Within revPBE, rocksalt NaCl in Fm3̄m, #225 is found to have a shear modulus (Hill average) of 12.54 GPa, a Young's modulus (Hill average) of 31.09 GPa, an elastic constant C11 of 37.51 GPa, an elastic constant C12 of 11.03 GPa and an elastic constant C44 of 12.10 GPa. As measured, it has a shear modulus of 15 GPa (300 K), a Young's modulus of 39.98 GPa (single crystal), a C11 of 49.4 GPa (295 K), a C12 of 12.8 GPa (293 K) and a C44 of 12.8 GPa (halite, single crystal, 298 K).
Within PET-OMAD-S+D3(BJ) (machine-learned potential), InSbNP in P3m1, #156 is found to have a volume of 20.4 Å³/atom.
Within HSE, half-Heusler TiPtGe in F4̄3m, #216 (+1% biaxial strain in the (111) plane) is found to have a calculated smallest direct gap of 2.510 eV.
Al₇PAs₅Sb in Cm, #8 (on the lattice of Ga7PAs5Sb) was studied in GGA-PBEsol, where its mean distance to the nearest neighbour equals 2.445 Å and its mean distance from the Al site to its 4 nearest neighbours equals 2.468 Å.
Li₃Co₄O₄F₃ in I4/mmm, #139 (-1% biaxial strain in the (001) plane) was studied in GGA-PBE, where its lattice constant a equals 2.931 Å, its lattice constant c equals 29.66 Å, its density equals 4.921 g/cm³, its mean distance to the nearest neighbour equals 2.050 Å, its shortest distance from Co to its first shell of neighbours equals 2.084 Å and its longest distance from Co to its first shell of neighbours equals 2.314 Å.
Within GGA-PBEsol, trigonal Te in P3121 (+1.5% biaxial strain in the (10-10) plane, other dimensions held) (remark: without LO-TO splitting) is found to have a highest zone-center phonon frequency of 132 cm-1. In experiments on unstrained Te (trigonal, P3121), the highest zone-centre phonon is 140 cm⁻¹ (300 K, Raman scattering).
Within LDA+U, FeSiO3 in C2/c (spins alternating (001) planes) (remark: doubtful: it includes the strain energy of another functional's geometry) is found to have an energy relative to the ferromagnetic start of 36.80 meV per Fe atom.
ordered In₀.₂₅Ga₀.₇₅P₀.₇₅As₀.₂₅ in Cm, #8 was studied in GGA-PBEsol, where its volume equals 21.9 Å³/atom.